First-principles data

- SrZn$_{2}$Sb$_{2}$ (P$\bar{3}$m1, #164): r2SCAN+D3(BJ) (remark: doubtful) electronic density of states near the Fermi level (within about 0.2 eV) 0.017 states/eV per atom
- In$_{6}$AlAs$_{4}$Sb$_{3}$ (Imm2, #44), biaxial ε$_{∥}$ = -0.5%, (001) plane: LDA length of lattice vector a 4.348 Å, lattice constant b 4.362 Å, length of lattice vector c 43.10 Å, density ρ 5.611 g/cc, average nearest-neighbor distance ⟨d$_{NN}$⟩ 2.641 Å, d$_{min}$(In–first shell) 2.626 Å
- Hg$_{2}$BiBr (R$\bar{3}$m, #166), under 2 GPa pressure: LDA calculated VBM–CBM gap 0.00 eV
- PtNiSi$_{2}$ (Pmn2$_{1}$, #31): r²SCAN length of lattice vector a 3.496 Å, lattice constant b 5.363 Å, length of lattice vector c 5.802 Å, density ρ 9.463 g/cc, average nearest-neighbor distance ⟨d$_{NN}$⟩ 2.348 Å
- Hf$_{3}$Sn (Fm$\bar{3}$m, #225): PW91 (remark: without LO-TO splitting) top zone-centre optical mode 152 1/cm
- S (P3121), +2.4% biaxial strain in the (11-20) plane: PBE+D4 (remark: without LO-TO splitting) top zone-centre optical mode 453 1/cm; vs experimental value: unstrained S (Fddd): highest zone-centre phonon 476.8 cm⁻¹ (vibrational spectroscopy below 20 K)
- Ti3Hf2Nb3Si8 (Pmm2): PBE calculated VBM–CBM gap 0.00 eV
- Ag$_{3}$In$_{3}$SnSb (Pmm2, #25), +2.4% axial strain in the [010] direction: PBEsol volume per atom 23.2 A^3/atom
- YF$_{3}$ (P$\bar{3}$m1, #164), under 12 GPa pressure: PBEsol volume per atom 12.8 A^3/atom; vs experimental value: YF3 (Pnma) at ambient pressure: volume 11.95 Å³/atom (diffraction)
- PbCdSSe (P3m1, #156): PBE+D3(BJ) volume per atom 28.7 A^3/atom
- PbSiP$_{2}$ (R3m, #160): LDA calculated VBM–CBM gap 0.00 eV
- WC-type NbN (P-6m2), +2% biaxial strain in the (0001) plane: PBEsol length of lattice vector a 2.992 Å, length of lattice vector c 2.836 Å, density ρ 8.073 g/cc, average nearest-neighbor distance ⟨d$_{NN}$⟩ 2.235 Å, d$_{min}$(N–first shell) 2.235 Å, maximum first-shell bond length around nitrogen 2.235 Å; vs experimental value: unstrained NbN (WC type, P-6m2): a = 2.95, c = 2.772 Å (N-deficient, NbN0.80-NbN0.90); unstrained NbN (cubic, Fm-3m): density 8.47 g/cm³ (298 K)
- MoAg (P4/mmm), +2.4% biaxial strain in the (001) plane, other dimensions held: PBEsol average nearest-neighbor distance ⟨d$_{NN}$⟩ 2.706 Å, d$_{min}$(Mo–first shell) 2.706 Å, maximum first-shell bond length around molybdenum 2.953 Å
- Ba$_{2}$ZrTiO$_{6}$ (P4/mmm, #123), biaxial ε$_{∥}$ = -0.5%, (100) plane: PET-MAD-S 1.6 (machine-learned potential) lowest ω$_{opt}$(Γ) (< 0 if imaginary) -287.4 1/cm
- Pt$_{2}$NiCu$_{9}$ (P4/mmm, #123): PBE (remark: doubtful) electronic density of states near the Fermi level (within about 0.4 eV) 0.468 states/eV per atom
- NaBiTe$_{2}$ (Fdd2, #43): LAK (remark: doubtful: it includes the strain energy of another functional's geometry) heat of formation -0.53 eV/atom
- GaAlSb$_{2}$ (P2/m, #10): PBEsol density ρ 4.803 g/cc, average nearest-neighbor distance ⟨d$_{NN}$⟩ 2.594 Å, length of lattice vector a 7.535 Å, lattice constant b 4.359 Å, length of lattice vector c 7.593 Å, conventional unit cell angle β 109.4 deg
- HfZr2Al (Fm-3m): PBE length of lattice vector a 6.937 Å, density ρ 7.717 g/cc, average nearest-neighbor distance ⟨d$_{NN}$⟩ 3.004 Å
- Ba$_{2}$HfTiTe$_{6}$ (P$\bar{3}$m1, #164), under 3 GPa pressure: PBE electronic density of states near the Fermi level (within about 0.2 eV) 0.438 states/eV per atom
- PbSnAs$_{2}$, two-dimensional crystal: PBE+D3(BJ) (remark: doubtful) electron affinity 3.49 eV
- HfZrRuN$_{3}$ (P$\bar{3}$m1, #164), keeping the HfZrNbN$_{3}$ lattice: PBE average nearest-neighbor distance ⟨d$_{NN}$⟩ 2.208 Å, ⟨d$_{NN}$⟩ (Ru site, 6-fold coordination) 2.179 Å
- TaRe$_{2}$Mo$_{2}$P$_{5}$ (Amm2, #38), under 2.5 GPa pressure: PBE volume per atom 14.5 A^3/atom
- Ga$_{2}$AlPAs$_{2}$ (I$\bar{4}$m2, #119), +0.75% axial strain in the [100] direction: GFN1-xTB (tight binding) strain energy 0.338 meV per atom, σ$_{uniaxial}$ (tensile > 0) 0.621 GPa
- ZnAl$_{2}$Se$_{4}$, two-dimensional crystal, keeping the ZnAl$_{2}$S$_{4}$ lattice: SCAN calculated VBM–CBM gap 1.10 eV
- SnZnO$_{2}$ (P3m1, #156): LDA calculated smallest direct gap 0.730 eV
- TiMoSi$_{4}$ (Amm2, #38), uniaxially strained by +1.6% along [100], zero transverse strain: PBEsol electronic density of states near the Fermi level (within about 0.2 eV) 0.657 states/eV per atom, strain energy 2.541 meV per atom, σ$_{uniaxial}$ (tensile > 0) 3.690 GPa
- VPt$_{3}$S$_{8}$ (P2/m, #10): PBE+D3(BJ) heat of formation -0.53 eV/atom
- FeTaS4 (P-6m2), at 0.5 GPa: rev-vdW-DF2 net spin moment 0.23 μB per atom
- Mo$_{3}$ZrS$_{8}$ (P$\bar{6}$m2, #187): rev-vdW-DF2 volume per atom 18.9 A^3/atom
- h-BN, -1% axial strain in the [1$\bar{1}$00] direction: LDA calculated VBM–CBM gap 3.40 eV; vs experimental value: unstrained BN (hexagonal, P63/mmc): band gap 5.9 eV (direct)
- HfZrN$_{2}$ (C2/m, #12): PET-OMAD-S (machine-learned potential) lowest ω$_{opt}$(Γ) (< 0 if imaginary) 94.51 1/cm
- ScInN$_{2}$ (R$\bar{3}$m, #166), biaxial ε$_{∥}$ = -2.4%, (0001) plane: PET-OMAD-S (machine-learned potential) volume per atom 11.4 A^3/atom